Calculated properties

Task: estimate the PET-OMat-S (machine-learned potential) result for InGa3Sb3As (R3m) (-3% uniaxial strain along [11-20]).
Answer: E(ε) − E(0) 6.410 meV per atom and applied uniaxial stress (σ > 0 for tension) -2.290 GPa

Task: estimate the AM05 result for BYNO (Fm-3m) ((001) in-plane biaxial strain of +2.4%) (remark: without LO-TO splitting).
Answer: highest optical phonon frequency at Γ 774 cm-1
In experiments on unstrained Ba2YNbO6 (Fm-3m), the highest zone-centre phonon is 806 cm⁻¹ (powder, Raman).

Task: estimate the DD-RSH-CAM result for As1 O6 Sb1 Sr1 (P312) (under +1.5% shear between [1-100] and [0001]).
Answer: calculated minimum direct band gap 6.986 eV and median ħω of optical transitions 13.93 eV

Q: What does DFT-HSE06 give for scandium oxide (R-3c)?
A: The calculated minimum direct band gap is 6.181 eV and the energy relative to the Pbca phase is -21.48 meV per atom.
Experiment gives Sc2O3 (Ia-3) a band gap of 6.0 eV (approximate).

Task: estimate the AK13 result for cadmium tin phosphide chalcopyrite (under +1.8% shear between [110] and [001]).
Answer: calculated minimum direct band gap 1.333 eV
Experimentally, CdSnP2 (chalcopyrite, I-42d) has a band gap of 1.16 eV (300 K, direct, undoped).

Q: What does HISS give for Fe1 Ni1 (P42/mmc) (P42/mmc symmetry prior to optimization)?
A: The density of states N(E) averaged over approximately E_F ± 0.2 eV is 0.277 states/eV per atom, the electron spin polarization in an energy window around E_F is -39.40 % and the max. atomic spin moment m_s is 3.374 Bohr magnetons.
Measurements on Fe0.5Ni0.5 (alloy, Fm-3m) find an ordered moment of 2.6 μB (for Fe, neutron diffraction and magnetometry).

Task: estimate the DFT-PBEsol result for Cu4 Pt3 (R3m).
Answer: V/N 13.2 Å3/atom

Q: What does AM05 give for Fe2 In3 (P-3m1) ((0001) in-plane biaxial strain of +2%)?
A: The magnetic moment per atom is 0.87 Bohr magnetons per atom.

Task: estimate the PBEsol+DMFT result for B4 Fe2 Mn1 (Immm).
Answer: largest screened d-shell local moment in the paramagnetic phase 1.059 Bohr magnetons, maximum instantaneous local moment of a d shell 2.133 Bohr magnetons and QP mass enhancement 2.759

Q: What does MS-PBEl give for Hf1 Mo1 S3 Te1 (P3m1) (remark: doubtful: it includes the strain energy of another functional's geometry)?
A: The formation energy is -0.70 eV/atom.

Q: What does DFT-r2SCAN give for LaPtPO (P4/nmm)?
A: The reflectivity R(λ = 589 nm) is 20.64 %, the n(589 nm) is 2.645, the k (589 nm) is 0.215, the n(193 nm) is 2.089 and the k (193 nm) is 1.343.

Q: What does MS2 give for Ta6GaSi (P-6m2)?
A: The V/N is 16.7 Å3/atom.

Q: What does DFT-r2SCAN give for FePd7 (Fm-3m) (remark: without LO-TO splitting)?
A: The highest optical phonon frequency at Γ is 237 cm-1.

Q: What does DFT-r2SCAN give for Re2 S6 W1 (P-6m2)?
A: The density of states N(E) averaged over approximately E_F ± 0.2 eV is 0.691 states/eV per atom.

Q: What does B3PW91 give for Ba2CoZnO2S2 (P3m1)?
A: The max. atomic spin moment m_s is 2.571 Bohr magnetons and the median ħω of optical transitions is 9.515 eV.

Task: estimate the HSE06@PBE result for Cd4Se3Te (Cm) (-1.2% biaxial strain in the (100) plane).
Answer: calculated VBM–CBM gap 1.07 eV

Q: What does DFT-PBEsol give for Hf1 Mo2 N5 Ti2 (R-3m)?
A: The V/N is 9.9 Å3/atom.

Q: What does DFT-HSE06 give for Cs2BaSn2Te4 (C2/m)?
A: The unit cell dimension a is 19.71 Å, the b-axis lattice constant is 4.571 Å, the c lattice constant is 9.782 Å, the volumetric mass density is 4.903 g/cm^3, the ⟨d_NN⟩ is 3.184 Å and the interaxial angle β in the conventional cell is 117.8 degrees.

Task: estimate the DFT-PBEsol result for Cd5 S4 Se1 (R3m) (biaxially strained by +1% in the (0001) plane, cell otherwise fixed).
Answer: conduction-band effective mass 0.09 mₑ

Task: estimate the SevenNet-0 (machine-learned potential) result for Be1 Cu2 Ge1 S4 (Aem2).
Answer: V/N 17.6 Å3/atom

Q: What does DFT-PBEsol give for Mn1 Ru1 Zn4 (Immm) (remark: not the ground state)?
A: The density of states N(E) averaged over approximately E_F ± 0.2 eV is 0.363 states/eV per atom, the electron spin polarization in an energy window around E_F is -8.67 %, the arithmetic mean of the Voigt and Reuss shear moduli is 76.96 GPa, the polycrystalline Young's modulus (Hill) is 196.3 GPa, the max. atomic spin moment m_s is 3.507 Bohr magnetons and the polycrystalline Poisson's ratio ν (Hill average) is 0.276.

Task: estimate the DFT-PBEsol result for 4H-zinc sulfide (P63mc) (-1% strain applied along the [0001] axis).
Answer: E(ε) − E(0) 0.808 meV per atom and applied uniaxial stress (σ > 0 for tension) -1.212 GPa

Task: estimate the DFT-r2SCAN result for Nb2Mo2Cr6CoNi (P2/m).
Answer: V/N 13.0 Å3/atom

Task: estimate the DFT-r2SCAN result for Ge2 Pb2 Si1 (Cm).
Answer: density of states N(E) averaged over approximately E_F ± 0.2 eV 0.127 states/eV per atom